DFT results

When anduoite (ruthenium diarsenide) is calculated with rVV10, the lattice constant a is 5.544 Å, the lattice constant b is 6.314 Å and the lattice constant c is 3.053 Å. In the lab, it shows a = 5.41, b = 6.17 Å (on the paper's own axes).
We ran SCAN on Tl3TaS4 [I-43m] and found that its lattice constant a is 7.709 Å. In experiments on it, a = 7.67 Å (diffraction).
We ran HSE06+D3 on beta-cadmium diphosphide and found that its lattice constant a is 5.234 Å and its lattice constant c is 19.645 Å. Experiment gives it a = 5.283, c = 19.808 Å (diffraction).
When α-KNO3 [Pnma] is calculated with DFT (PBE), the lattice constant a is 6.659 Å, the lattice constant b is 5.497 Å and the lattice constant c is 9.292 Å. As measured, it has a = 6.431, b = 5.414, c = 9.166 Å (298 K, diffraction, on the paper's own axes).